crystal; symmetry; system; theory; remark; result; lab value
GdAgTi2O6; Cmc21; -; HSE06, on the structure from r2SCAN, of the electrons alone, at long wavelengths; -; "optical refractive index 2.293; optical anisotropy Δn 0.117"; -
RbGaSb4; Pnma; -; HSE06; -; calculated Eg^dir 0.87 eV; -
AgAlP2S6; P-31c; -; HSE06+D3; -; E_f -0.53 eV/atom; -
BaBiO3; Pm-3m; -; r2SCAN; -; "transparency bandwidth above the lowest plasmon energy 0.93 eV; width of the spectral range with hyperbolic behavior 0.00 eV; C* 27; L* 25; a* value -5; b* value -26"; -
BiSbTe2Se; R3m; -; HSE06; -; calculated Eg^dir 0.73 eV; -
Sc4MgB4ON2; P-3m1; -; r2SCAN; -; "mass density 3.82 g/cm³; energy relative to the most stable decomposition products 88 meV per atom; cohesion energy 6.17 eV/atom; DOS(EF) 0.19 per eV per atom"; -
Zr4O5N2; C2/c; -; r2SCAN; -; calculated Eg^dir 3.70 eV; -
CaNd3Te4; R-3m; -; r2SCAN; -; 555 nm reflectivity contrast between light polarizations 1 points; -
AuCu3-type YSn3; Pm-3m; (111) surface; r2SCAN; -; work function 3.94 eV; -
Mg3W2Mo3N10; R3m; (10-11) face; r2SCAN; may be polar; surface formation energy 2.99 J m⁻²; -
Heusler Ru2TiSn; -; -; r2SCAN+rVV10; -; E_f -0.67 eV/atom; -
Mo3C2; C2/m; -; anisotropic Eliashberg theory in PBEsol; -; Tc obtained by solving the anisotropic Eliashberg equations 15.8 K; Mo3C2 (complex hexagonal, P63/mmc): superconducting temperature 9 K (transition midpoint, quenched, sensitive to quench severity)
CrAlSi; I4mm; -; r2SCAN; the magnetic order is undecided; "maximum local magnetic moment 1.28 μ_B; saturation magnetisation μ_0M_s 0.00 T; magnitude of the spin polarization at the Fermi level 0.00 %; E(lowest non-FM order) − E(FM) -3 meV per magnetic atom"; -
NiAl9; P4/mmm; (102) face, NSP calculation; r2SCAN; -; surface formation energy 1.24 J m⁻²; -
Cs6PdGe2S8; P-1; -; rev-vdW-DF2; -; magnetic moment per atom 0.00 μB per atom; -
Ti5CdB8; P-6m2; -; r2SCAN; -; cell volume per atom 10.0 Å³/atom; -
CaTiPd2Bi2; I-42d; -; r2SCAN; -; E_f -0.65 eV/atom; -
Ta2Tl2CS2; R-3m; (0001) face; r2SCAN+rVV10; -; surface formation energy 0.35 J m⁻²; -
PrRe4Si2; Cmmm; -; r2SCAN; -; E_f -0.46 eV/atom; -
LiCuO2; P21/c; -; r2SCAN+U; -; "elastic shear modulus 54 GPa; elastic modulus 138 GPa"; -
BaCaPCl; R3m; -; r2SCAN+rVV10; -; "elastic shear modulus 18.1 GPa; elastic modulus 46.3 GPa"; -
Zr5Mo; C2/m; (101) surface; r2SCAN; -; surface formation energy 1.76 J m⁻²; -
BiCrMoO6; Pna21; -; r2SCAN+U; -; cell volume per atom 12.1 Å³/atom; -
NaFePO4; Pna21; -; r2SCAN+U; -; cell volume per atom 14.2 Å³/atom; NaFePO4 (Pnma): volume 11.43 Å³/atom (296 K, diffraction)
Fr4Pd; Cmcm; -; r2SCAN+rVV10; -; "intraband plasma frequency for a-axis polarisation 2.21 eV; plasma frequency ωp along b 1.15 eV; c-axis plasma frequency 2.81 eV; largest plasma energy ħω_p along any direction 2.81 eV"; -
KHg2; Imma; -; r2SCAN; -; magnetic moment per atom 0.00 μB per atom; -
(NO)(PF6); R3; -; BSE on r2SCAN; -; "N K-edge XLD 25.91 Mb; redshift of the first nitrogen K-edge peak from the conduction band onset by the Bethe-Salpeter equation 9.5 eV"; -
orthorhombic CuGeO3; -; -; r2SCAN+U+rVV10; -; "maximum local magnetic moment 0.73 μ_B; saturation magnetisation μ_0M_s 0.00 T; E(lowest non-FM order) − E(FM) -14 meV per magnetic atom"; -
MgZnGe3Te5; R3m; -; an independent-particle absorption spectrum (r2SCAN, shifted to HSE06's gap); -; "calculated optical absorption edge minus bandgap 0.07 eV; 589 nm birefringence 1.126; refractive index n (λ = 589 nm) 5.86"; -
MgNb2O4; Pmma; temperature: 300; Boltzmann equation in PET-MAD, on a structure that the potential relaxed and DFT didn't; -; "off-diagonal fraction κOD/κL at 300 K (phonon Boltzmann transport, MLFF) 1.05 %; four-phonon scattering fraction for heat-carrying phonons at 300 K (BTE, MLIP) 3.4 %; phonon mean-free-path at a normalised accumulated thermal conductivity of 0.5 at 300 K (Peierls–Boltzmann equation, ML interatomic potential) 37.7 nm; a-axis lattice thermal conductivity at 300 K (BTE, machine-learned potential) 7.34 W/(m K); lattice thermal conductivity κb at 300 K from BTE calculations with an ML potential 33.26 W/(m K); κph ∥ c (300 K, BTE, ML potential) 27.97 W/(m K)"; -
NaBa4Ga2B8O18Br3; P42nm; -; r2SCAN; -; magnetic moment per atom 0.00 μB per atom; -
CuCd2AlSe4; I-42m; -; r2SCAN+rVV10; -; E_f -0.72 eV/atom; -